monoclinic MoS4 (molybdenum sulfide) (space group Pm) by HSE -> theoretical E_gap 2.06 eV [experimental value: MoS4 (amorphous): optical gap 1.55 eV (film, S/Mo ratio approximately 4, pulsed laser deposited, Tauc plot)]
wurtzite MgSe (space group P63mc) by r2SCAN+rVV10 -> theoretical E_gap 3.33 eV [experimental value: MgSe (zinc blende, F-43m): band gap 4.05 eV (300 K)]
rhombohedral CaMg7V6O14 (calcium magnesium vanadium oxide) (space group R-3) by r2SCAN+U -> theoretical E_gap 2.54 eV
orthorhombic NaGdCr4S8 (sodium gadolinium chromium sulfide) (space group Pmn21) by HSE -> theoretical E_gap 1.17 eV
rhombohedral PdPtS2 (palladium platinum sulfide) (space group R-3) by HSE -> theoretical E_gap 1.21 eV
inverse Heusler CoFe2Ga by r²SCAN -> theoretical E_gap 0.00 eV
Li4Be3O5 (space group Imm2) by HSE -> theoretical E_gap 7.68 eV
monoclinic As2GaGe (space group Cm) by r²SCAN -> theoretical E_gap 0.78 eV
triclinic BiIn2O5 (bismuth indium oxide) (space group P1) by r2SCAN+rVV10 -> theoretical E_gap 1.45 eV
monoclinic Al4GeO8 (space group P21/c) by HSE -> theoretical E_gap 5.86 eV
monoclinic CaZrSe3 (calcium zirconium selenide) (space group P2/m) by r2SCAN+rVV10 -> theoretical E_gap 0.75 eV
Be3SiB2 (space group Pnma) by r²SCAN -> theoretical E_gap 0.00 eV
CaMnTiN3 (space group C2/m) by r2SCAN+U -> theoretical E_gap 1.09 eV
monoclinic CaF12Si2Sr (space group P2) by HSE -> theoretical E_gap 9.93 eV
monoclinic Sr3VO5 (strontium vanadium oxide) (space group C2/m) by r2SCAN+U -> theoretical E_gap 1.14 eV
cubic Ho4Os7Si6 (holmium osmium silicide) (space group Im-3m) by r²SCAN (remark: 4f levels left out) -> theoretical E_gap 0.00 eV
rock-salt MnO by HSE -> theoretical E_gap 2.97 eV [experimental value: band gap 3.6 eV]
tetragonal CoSnF7 (cobalt tin fluoride) (space group P42/mmc) by r2SCAN+U+rVV10 -> theoretical E_gap 2.05 eV
rhombohedral V2Cr2Si (vanadium chromium silicide) (space group R-3m) by r²SCAN -> theoretical E_gap 0.00 eV
monoclinic VMo2O5 (vanadium molybdenum oxide) (space group Cc) by r2SCAN+U -> theoretical E_gap 0.75 eV
rhombohedral Ga2SeTe (space group R3m) by DD-RSH-CAM with spin-orbit coupling -> theoretical E_gap 1.41 eV [experimental value: GaTe0.5Se0.5 (alloy, monoclinic, C2/m): band gap 1.8 eV (nanostructure, photoluminescence)]
orthorhombic BaIn2Te4 (barium indium telluride) (space group Cccm) by r2SCANh -> theoretical E_gap 1.83 eV
monoclinic GaN6P3 (space group P21/c) by r2SCAN+rVV10 -> theoretical E_gap 3.70 eV
gamma-CsPbI3 (space group Pnma) by DD-r2SCANH with spin-orbit coupling -> theoretical E_gap 1.77 eV